Calculated properties

Crystal; Space group; Case; measured; Functional; Remark; Result
lithiophilite (LiMnPO4); -; -; -; r2SCAN+U; -; formation energy -2.53 eV/atom
double perovskite Cs2NaBiCl6; -; -; volume = 31.87 Å³/atom (298 K, diffraction); r2SCAN+rVV10; -; mean atomic volume 31.2 A^3/atom
CaMgSi; Pnma; -; band gap = 0.26 eV (photoemission); r2SCANh; -; theoretical E_g^dir 0.49 eV
RbTbSe2; R-3m; -; -; HSEsol; 4f levels left out; theoretical E_g 2.59 eV
orthorhombic ZnSb; Pbca; -; volume = 24.41 Å³/atom (diffraction); vdW-DF-cx; -; mean atomic volume 24.0 A^3/atom
Li2GeO3; Cmc21; -; a = 9.634, b = 5.481, c = 4.843 Å (diffraction, on the paper's own axes); optB88-vdW; -; "lattice parameter a 9.621 Å; lattice constant b 5.474 Å; lattice parameter c 4.902 Å"
orthorhombic FeSe2; -; -; -; DFT-LDA; -; magnetic moment 0.00 μ_B/atom
CuSe3Br; Pmna; -; -; RPBE; it relaxed far from the starting structure; "elastic modulus C33 23.2 GPa; elastic modulus C44 8.4 GPa; elastic modulus C66 2.4 GPa"
kesterite Cu2ZnGeS4; -; -; a = 5.342, c = 10.51 Å (X-ray diffraction); vdW-DF3-opt2; -; "lattice parameter a 5.322 Å; lattice parameter c 10.564 Å"
double perovskite Ba2MgWO6; Fm-3m; -; -; PBE0; the highest of several; longitudinal-optical (LO) phonon frequency at the Brillouin zone center 715 cm⁻¹
forsterite (Mg2SiO4); Pnma; on the r2SCAN structure; band gap = 8.7 eV (forsterite, 300 K, normal-incidence specular reflectance); G0W0 from HSE06; -; theoretical E_g^dir 8.81 eV
LaNi12B6; Cmc21; -; -; r2SCAN+D3; -; formation energy -0.41 eV/atom
cubic Laves phase HfCo2; -; -; -; revPBE+D3; -; magnetic moment 0.34 μ_B/atom
cubic diamond (C); -; -; electronic permittivity = 5.7; RPBE; -; ε_inf 5.90
AlB2-type CrB2; P6/mmm; -; bulk modulus = 240.2 GPa (single crystal, 300 K, rectangular parallelepiped resonance); SCAN; -; bulk modulus B_0 233 GPa
stannite Cu2CdSnSe4; I-42m; -; -; r2SCAN+rVV10; -; energy of cohesion 3.42 eV/atom